Computed values

ordered In₀.₆Al₀.₄P₀.₆As₀.₄ (Imm2, No. 44) was studied in DFT-PBEsol, where its enthalpy of formation equals -0.31 eV per atom.

Within PET-MAD-S 1.6 (machine-learned potential), In₂AlP₂Sb (Imm2, No. 44) is found to have a wavenumber of the lowest-lying optical phonon at the Brillouin zone centre (negative if imaginary) of 54.90 cm⁻¹.

Sr₂MnPtO₆ (P4/mmm, No. 123) was studied in LDA (VWN) (remark: doubtful), where its maximum spin magnetic moment on a single atom equals 2.697 μ_B.

Within DFT-PBEsol, AgCuAl₃ (P3m1, No. 156) is found to have a density of 5.237 g/cc, a mean distance to the closest neighbouring atom of 2.504 Å, a unit-cell edge length a of 4.219 Å, a unit-cell edge length c of 5.191 Å and a mean distance d_avg of the 11 nearest atoms from the Ag site of 2.730 Å.

InSbNi₂O₆ (R3, No. 146) (-2% equibiaxial strain in (0001)) was studied in DFT-PBEsol, where its average volume per atom equals 10.7 Å3/atom.

h-boron nitride (P6₃/mmc, No. 194) was studied in DFT (LDA) (remark: doubtful), where its direction-averaged hole mass mh (harmonic mean) equals 0.869 m0.

ZrTiWN3 (P3m1) was studied in PET-OMat-S (machine-learned potential), where its bulk modulus B0 equals 288 GPa.

WMo₂ (P3̄m1, No. 164) (under uniaxial strain of +1.5% in the [0001] direction) was studied in DFT-PBEsol, where its wavenumber of the lowest-lying optical phonon at the Brillouin zone centre (negative if imaginary) equals 180.4 cm⁻¹.

PbCd₃Se₄ (R3m, No. 160) was studied in DFT-r2SCAN, where its enthalpy of formation equals -0.66 eV per atom.

ScBi₂AlO₆ (R3, No. 146) (+1% equibiaxial strain in (0001)) was studied in DFT-PBEsol, where its E(ε) − E(0) equals 2.362 meV/atom and its mean in-plane stress (negative in compression) equals 3.309 GPa.

CuInSn (I4mm, No. 107) (under 2 GPa) was studied in PET-OMat-S (machine-learned potential), where its average volume per atom equals 20.6 Å3/atom.

PbTiO3 (Imma) was studied in DFT-PBEsol, where its density equals 8.350 g/cc, its mean distance to the closest neighbouring atom equals 2.097 Å, its unit-cell edge length a equals 5.543 Å, its b-axis length equals 7.827 Å, its unit-cell edge length c equals 5.557 Å and its mean distance d_avg of the 6 nearest atoms from the Ti site equals 1.965 Å. Experimentally, PbTiO3 (macedonite, tetragonal perovskite, P4mm) has a density of 7.82 g/cm³.

Within DFT-PBE, LuAl₃O₆ (R3, No. 146) (under uniaxial strain of -1.6% in the [11̄00] direction) is found to have a unit-cell edge length c of 13.43 Å, a density of 5.988 g/cc, a mean distance to the closest neighbouring atom of 1.906 Å, a shortest bond length from Al to its first coordination sphere of 1.853 Å, a largest Al–ligand distance in the first coordination shell of 2.034 Å and an average lateral strain of 0.495 %.

titanium dioxide (TiO₂) (Pnma, No. 62) was studied in MACE-MPA-0+D3(BJ) (machine-learned potential), where its total energy with respect to the rutile-type structure equals 67.50 meV/atom.

K₂BaSi₄ (Ima2, No. 46) was studied in PET-OMat-S (machine-learned potential), where its wavenumber of the lowest-lying optical phonon at the Brillouin zone centre (negative if imaginary) equals -25.29 cm⁻¹.

BaMnSb₂ (I4/mmm, No. 139) was studied in r2SCAN+rVV10, where its average volume per atom equals 30.5 Å3/atom. In experiments on it, the volume is 31.22 Å³/atom (diffraction).

Within DFT-PBE, HfW₃Mo₂N₆ (C2/m, No. 12) (-3.6% biaxial strain in (001), no Poisson relaxation) is found to have a mean distance to the closest neighbouring atom of 2.141 Å, a shortest bond length from Mo to its first coordination sphere of 2.132 Å and a largest Mo–ligand distance in the first coordination shell of 2.216 Å.

Within GFN1-xTB (tight binding), SnSi4C5 (P3m1) (+0.8% biaxial strain in the (0001) plane) is found to have an E(ε) − E(0) of 2.272 meV/atom and a mean in-plane stress (negative in compression) of 3.850 GPa.

Within PET-OMat-S (machine-learned potential), ZnSiPSb (Pmm2, No. 25) is found to have a Hill-averaged shear modulus GH of 31.53 GPa, a Young's modulus E in the Hill approximation of 80.87 GPa, a VRH Poisson's ratio of 0.282, an isotropic aggregate VP of 4.893 km s⁻¹, a vt (polycrystal) of 2.695 km s⁻¹ and a Debye characteristic temperature from elastic data of 312.0 K.

Cu2Cd5 (P63/mmc) (-0.75% uniaxial strain along [0001]) was studied in SevenNet-l3i5 (machine-learned potential), where its average volume per atom equals 19.0 Å3/atom.

face-centered cubic gold was studied in revPBE, where its average volume per atom equals 18.6 Å3/atom. When it is measured, the volume is 16.88 Å³/atom (293 K, diffraction).

Nb₂CIn MAX phase was studied in DFT (LDA) (remark: doubtful: it includes the strain energy of another functional's geometry), where its enthalpy of formation equals -0.51 eV per atom.

Within rigid-ion Morse (force field), SnSiO4 (P321) is found to have a wavenumber of the lowest-lying optical phonon at the Brillouin zone centre (negative if imaginary) of -49.37 cm⁻¹.

HfMoFe2Sb2 (R3m) was studied in DFT-PBEsol, where its unit-cell edge length a equals 4.187 Å, its unit-cell edge length c equals 20.34 Å, its density equals 10.16 g/cc, its mean distance to the closest neighbouring atom equals 2.480 Å, its shortest bond length from Hf to its first coordination sphere equals 2.605 Å and its largest Hf–ligand distance in the first coordination shell equals 2.968 Å.